DFT results

Q: What does LAK give for Pt5Se4 (P21/c)?
A: The lattice constant a is 6.727 Å, the lattice constant b is 4.737 Å, the lattice constant c is 11.443 Å and the cell angle β is 101.86 degrees.
As measured, it has a = 6.577, b = 4.61, c = 11.122 Å (X-ray diffraction, on the paper's own axes).

Task: estimate the DFT-PBEsol result for Pb3BiV3O12 (lead bismuth vanadium oxide) (Cc).
Answer: lattice constant a 10.756 Å, lattice constant b 15.204 Å and lattice constant c 9.311 Å

Q: What does SCAN give for α-Bi2O3 (P21/c)?
A: The lattice constant a is 5.854 Å, the lattice constant b is 8.155 Å, the lattice constant c is 7.485 Å and the cell angle β is 112.80 degrees.
In the lab, Bi2O3 (P21/c) shows a = 5.849, b = 8.164, c = 7.504 Å (alpha, monoclinic, 300 K, synchrotron powder XRD, on the paper's own axes).

Q: What does optB86b-vdW give for CsCl-type TlI (Pm-3m)?
A: The lattice constant a is 4.193 Å.
Experiment gives it a = 4.198 Å (CsCl type).

Task: estimate the r²SCANh result for GdScO3 (gadolinium scandium oxide) (Pnma).
Answer: lattice constant a 5.741 Å, lattice constant b 7.933 Å and lattice constant c 5.473 Å
Experimentally, it has a = 5.481, c = 7.929 Å (orthorhombic perovskite, Pbnm setting, on the paper's own axes).

Task: estimate the OFR2 result for AuSe (gold selenide) (C2/m).
Answer: lattice constant a 8.376 Å, lattice constant b 3.691 Å, lattice constant c 6.346 Å and cell angle β 106.33 degrees
As measured, it has a = 8.355, b = 3.663, c = 6.262 Å (X-ray diffraction, on the paper's own axes).

Q: What does RPBE give for C15 TaCo2?
A: The lattice constant a is 6.771 Å.
Measurements on it find a = 6.765 Å (MgCu2 type).

Q: What does DFT-HSE06 give for Fe3Al2Si4 (iron aluminum silicide) (Cmcm)?
A: The lattice constant a is 3.588 Å, the lattice constant b is 12.097 Å and the lattice constant c is 9.953 Å.
Experimentally, it has a = 3.669, b = 12.385, c = 10.147 Å (293 K, diffraction, on the paper's own axes).

Task: estimate the DFT-PBEsol result for rock salt CeN.
Answer: lattice constant a 4.989 Å
Experiment gives it a = 5.018 Å (pure and stoichiometric).

Q: What does PBE0 give for La3CuGeSe7 (P63)?
A: The lattice constant a is 10.770 Å and the lattice constant c is 6.164 Å.
Experimentally, it has a = 10.62 Å (hexagonal).

Q: What does rVV10 give for EuCd2P2 (europium cadmium phosphide) (P-3m1)?
A: The lattice constant a is 4.384 Å and the lattice constant c is 7.094 Å.
As measured, it has a = 4.325, c = 7.177 Å (trigonal CaAl2Si2-type, 298 K, XRD).

Task: estimate the HSEsol result for antifluorite Li2S (Fm-3m).
Answer: lattice constant a 5.641 Å
Measurements on it find a = 5.708 Å (antifluorite).

Task: estimate the rVV10 result for RbPb2Br5 (rubidium lead bromide) (I4/mcm).
Answer: lattice constant a 8.527 Å and lattice constant c 14.324 Å
When it is measured, a = 8.43, c = 14.5 Å (K3_4).

Q: What does DFT-r2SCAN give for BaHo2ZnO5 (barium holmium zinc oxide) (Pnma)?
A: The lattice constant a is 12.267 Å, the lattice constant b is 5.682 Å and the lattice constant c is 7.028 Å.
As measured, it has a = 12.348, b = 5.715, c = 7.074 Å (diffraction, on the paper's own axes).

Q: What does RPBE give for Hg3AsS4Br (P63mc) (remark: it relaxed far from the starting structure)?
A: The lattice constant a is 7.633 Å and the lattice constant c is 13.320 Å.
Measurements on it find a = 7.43, c = 9.364 Å (hexagonal).

Q: What does optB88-vdW give for La4Ni3O10 (Cmce)?
A: The lattice constant a is 5.412 Å, the lattice constant b is 27.827 Å and the lattice constant c is 5.504 Å.
Experimentally, it has a = 5.413, b = 27.96, c = 5.462 Å (diffraction, on the paper's own axes).

Q: What does PBE+U give for scacchite (MnCl2) (R-3m)?
A: The lattice constant a is 3.771 Å and the lattice constant c is 20.229 Å.
Experimentally, it has a = 3.71 Å.

Q: What does DFT-r2SCAN give for chalcopyrite CdGeAs2?
A: The lattice constant a is 5.982 Å and the lattice constant c is 11.297 Å.
Experiment gives it a = 5.943, c = 11.217 Å (chalcopyrite, 298 K).

Task: estimate the rev-vdW-DF2 result for half-Heusler MnIrSn.
Answer: lattice constant a 6.109 Å
As measured, it has a = 6.182 Å (diffraction).

Task: estimate the RPBE result for intermetallic SmPd2Al3 (P6/mmm).
Answer: lattice constant a 5.490 Å and lattice constant c 4.262 Å
Measurements on it find a = 5.413, c = 4.2 Å (diffraction).

Q: What does MS2 give for omega-WB2?
A: The lattice constant a is 2.982 Å and the lattice constant c is 14.093 Å.
When it is measured, a = 2.986, c = 13.887 Å (polycrystal, Guinier X-ray powder diffraction).

Q: What does vdW-DF2 give for hexagonal close-packed Os?
A: The lattice constant a is 2.822 Å and the lattice constant c is 4.448 Å.
In the lab, it shows a = 2.734, c = 4.32 Å (299 K).

Task: estimate the HSEsol result for tetragonal Mn2Sb (P4/nmm).
Answer: lattice constant a 4.249 Å and lattice constant c 6.473 Å
Experiment gives it a = 4.08, c = 6.56 Å (Cu2Sb type).

Task: estimate the HSE06+D3 result for δ-Er2S3 (P21/m).
Answer: lattice constant a 9.968 Å, lattice constant b 3.916 Å, lattice constant c 17.199 Å and cell angle β 98.75 degrees